Simulation summary

CuCo2GaO4 (C2/m), +2.4% biaxial strain in the (100) plane; DFT-PBE; electronic DOS in a window of about ±0.2 eV centered on the Fermi energy: 0.248 states/eV per atom
cubic VN; DFT-r2SCAN; electronic DOS in a window of about ±0.2 eV centered on the Fermi energy: 0.839 states/eV per atom; mean carrier speed at the Fermi energy: 4.345 10⁵ m/s; VRH shear modulus G: 168.9 GPa; VRH-averaged elastic modulus E: 433.8 GPa; C11: 652.2 GPa; C12: 175.6 GPa [measured: shear modulus = 142 GPa (NaCl type), Young's modulus = 357 GPa (NaCl type); VN (Fm-3m): C11 = 533 GPa (film, line-focus acoustic microscopy), C12 = 135 GPa (film, line-focus acoustic microscopy)]
Re₆CdGeC₂ (P4/mmm, no. 123); DFT-PBE; electronic DOS in a window of about ±0.2 eV centered on the Fermi energy: 0.914 states/eV per atom
TiWCu₂ (P4mm, no. 99); DFT-PBEsol; electronic DOS in a window of about ±0.2 eV centered on the Fermi energy: 1.089 states/eV per atom; mean carrier speed at the Fermi energy: 2.276 10⁵ m/s
CoPt3Ge4 (Pm), +1.6% biaxial strain in the (010) plane; DFT-PBE; electronic DOS in a window of about ±0.2 eV centered on the Fermi energy: 0.367 states/eV per atom; strain energy E_s: 4.146 meV/atom; direction-averaged in-plane stress σ_ip (positive for tension): 2.527 GPa
TiMoS₂Se₂ (P3m1, no. 156), +4.5% equibiaxial strain in (0001); rVV10 (remark: doubtful); electronic DOS in a window of about ±0.2 eV centered on the Fermi energy: 0.278 states/eV per atom
MgAg₄Sn (F4̄3m, no. 216); DFT (LDA) (remark: doubtful); electronic DOS in a window of about ±0.2 eV centered on the Fermi energy: 0.190 states/eV per atom
ZrN (P63/mmc), -1.6% biaxial strain in the (0001) plane; DFT-r2SCAN; electronic DOS in a window of about ±0.2 eV centered on the Fermi energy: 0.277 states/eV per atom; strain energy E_s: 12.35 meV/atom; direction-averaged in-plane stress σ_ip (positive for tension): -9.970 GPa
V₄Zn₅ (I4/mmm, no. 139); DFT-PBEsol; electronic DOS in a window of about ±0.2 eV centered on the Fermi energy: 0.693 states/eV per atom
Ni₃Cu₃Sn₂ (Pm, no. 6); DFT-PBE; electronic DOS in a window of about ±0.2 eV centered on the Fermi energy: 0.516 states/eV per atom
CoAl₃ (P4/mmm, no. 123), +2.4% equibiaxial strain in (001); r2SCAN+rVV10; electronic DOS in a window of about ±0.2 eV centered on the Fermi energy: 0.458 states/eV per atom; mean carrier speed at the Fermi energy: 5.628 10⁵ m/s; direction-averaged in-plane stress σ_ip (positive for tension): 4.682 GPa
Si₄GeC₂Sn (Pm, no. 6); GFN1-xTB (tight binding); electronic DOS in a window of about ±0.2 eV centered on the Fermi energy: 0.309 states/eV per atom
HfNbCN (R3m, no. 160); DFT-PBEsol; electronic DOS in a window of about ±0.2 eV centered on the Fermi energy: 0.326 states/eV per atom; mean carrier speed at the Fermi energy: 6.796 10⁵ m/s
CrCS (Pmn2₁, no. 31), -0.5% axial strain in the [001] direction; DFT (LDA); electronic DOS in a window of about ±0.2 eV centered on the Fermi energy: 0.638 states/eV per atom
PtPdNi2Si4 (Pm), -1% biaxial strain in the (010) plane; DFT-PBEsol; electronic DOS in a window of about ±0.2 eV centered on the Fermi energy: 0.313 states/eV per atom; strain energy E_s: 1.521 meV/atom; direction-averaged in-plane stress σ_ip (positive for tension): -1.728 GPa
PtReSe₄ (P3m1, no. 156), at a pressure of 1.5 GPa; MS2; electronic DOS in a window of about ±0.2 eV centered on the Fermi energy: 0.531 states/eV per atom; DOS spin polarization near E_F: 80.07 %; maximum local spin moment: 0.809 Bohr magnetons
TiTaW₂ (Cmm2, no. 35); WC; electronic DOS in a window of about ±0.2 eV centered on the Fermi energy: 1.116 states/eV per atom; mean carrier speed at the Fermi energy: 3.650 10⁵ m/s
CuNiF₄ (Cmmm, no. 65); WC; electronic DOS in a window of about ±0.2 eV centered on the Fermi energy: 0.795 states/eV per atom; DOS spin polarization near E_F: -6.36 %; maximum local spin moment: 1.620 Bohr magnetons
C15 NbCr2 (Fd-3m), -1% biaxial strain in the (111) plane; revPBE; electronic DOS in a window of about ±0.2 eV centered on the Fermi energy: 1.103 states/eV per atom
RuVO₄ (Cmmm, no. 65); TPSS; electronic DOS in a window of about ±0.2 eV centered on the Fermi energy: 0.546 states/eV per atom
NbMo₂Se₄ (C2/m, no. 12), uniaxially strained by +3% along [001], zero transverse strain; DFT-PBEsol; electronic DOS in a window of about ±0.2 eV centered on the Fermi energy: 0.542 states/eV per atom; strain energy E_s: 8.764 meV/atom; σ_uniaxial (tensile > 0): 5.231 GPa
GeSb₂Te₄ (R3̄m, no. 166), -0.5% equibiaxial strain in (0001); DFT-PBEsol (remark: doubtful); electronic DOS in a window of about ±0.2 eV centered on the Fermi energy: 0.325 states/eV per atom
Ga₂PSb (P3m1, no. 156), in the Ga₂AsSb lattice; DFT-PBEsol; electronic DOS in a window of about ±0.2 eV centered on the Fermi energy: 0.061 states/eV per atom
Mn₂Co₃Ni₃ (P4̄m2, no. 115); DFT-PBE; electronic DOS in a window of about ±0.2 eV centered on the Fermi energy: 1.392 states/eV per atom; maximum local spin moment: 2.901 Bohr magnetons